First-principles data

Ba4 H6 Hf1 La2 O12 Ti5 (P-3m1) was studied in r2SCAN, where its formation energy equals -2.49 eV/atom.
As6 Mn7 Mo1 (C2/m) was studied in r²SCAN+rVV10, where its formation energy equals -0.41 eV/atom.
VNiPt2 (I4/mmm) was studied in r2SCAN, where its magnetic moment equals 0.00 μB/atom.
F4 Fe1 Li2 (C2) was studied in r²SCAN+U, where its formation energy equals -2.77 eV/atom.
Within r2SCAN, Cd5 K1 Ti1 (P3m1) is found to have a magnetic moment of 0.01 μB/atom.
CsCe(BN2)(CN2) (P-1) was studied in r2SCAN, where its bulk modulus equals 46 GPa.
Within r²SCAN+rVV10, Cu5 In1 Se4 (Pmc2<sub>1</sub>) is found to have a magnetic moment of 0.00 μB/atom.
Within r2SCAN, Cr1 Mn1 (Pm-3m) is found to have a formation energy of 0.02 eV/atom.
Ni1 O3 Pd2 (Cm) was studied in r²SCAN+U, where its density equals 7.76 g/cm³, its energy above competing phases equals 34 meV/atom and its states at Fermi level equals 0.19 per eV per atom.
Within r2SCAN, Ga2 Mo1 Si1 (C2) is found to have a magnetic moment of 0.00 μB/atom.
NbV2C (Cmcm) was studied in r2SCAN, where its volume equals 11.8 Å³/atom.
Within r²SCAN+DMFT at 600 K with a fixed double counting, Fe9 Hf2 Th1 (R-3m) (double counting: fixed, kelvin: 600) is found to have a magnetic ions' share of the states at the poorer edge of the gap by DMFT, taken as 0 if there is no gap or a wide band sets it of 0.00 %.
Within r²SCAN+rVV10, B2 S2 Se1 (P2<sub>1</sub>/c) is found to have a volume of 21.0 Å³/atom.
Au1 B1 S2 (Cc) was studied in r2SCAN, where its density equals 6.95 g/cm³ and its cohesive energy equals 4.04 eV/atom.
ZnBe2S3 (I-4) was studied in r²SCAN+rVV10, where its magnetic moment equals 0.00 μB/atom.
Within HSE06, 2H-CuCoO<sub>2</sub> is found to have a bulk modulus in HSE06 of 203 GPa, a shear modulus in HSE06 of 79 GPa and a Young's modulus in HSE06 of 210 GPa.
Within r²SCAN+rVV10, Bi2 Si1 Ta3 (C2) is found to have a density of 11.90 g/cm³, an energy above competing phases of 102 meV/atom, a cohesive energy of 6.05 eV/atom and a states at Fermi level of 0.54 per eV per atom.
Within r²SCAN+rVV10, Bi2 Ga1 Ge1 (P3) is found to have a formation energy of 0.07 eV/atom.
Within r2SCAN, BiInO3 (Cmc21) is found to have a volume of 13.9 Å³/atom. In the lab, BiInO3 (Pna21) shows a volume of 13.99 Å³/atom (diffraction).
Within r2SCAN, Al1 Fe24 Si17 Ti6 (Immm) is found to have a shear modulus of 167 GPa and a Young's modulus of 413 GPa.
F1 Rh1 S1 (C2/m) was studied in r2SCAN, where its bulk modulus equals 37 GPa.
Co2 Mn1 O6 Zn3 (Pm) was studied in r²SCAN+U, where its volume equals 12.1 Å³/atom.
Within r2SCAN, AgGa2ZrO6 (P21/m) is found to have a formation energy of -2.00 eV/atom.
Within r²SCAN+U, Hf1 Ni3 O5 (P2<sub>1</sub>/c) is found to have a formation energy of -2.07 eV/atom.